DFT results

crystal, space group, case, method, remark, top zone-centre optical mode [1/cm], expt.
CuI (cuprous iodide), No. 63, -, PBEsol, without LO-TO splitting, 149, "CuI (F-43m): highest zone-centre phonon 126 cm⁻¹ (300 K, inelastic neutron scattering)"
θ-Al2Cu, No. 140, P = 1.5 GPa, PBEsol, without LO-TO splitting, 333, -
HfTaNb2N4, P-6m2, -, r2SCAN, without LO-TO splitting, 658, -
rock-salt RbH, Fm-3m, -, MS2, without LO-TO splitting, 437, -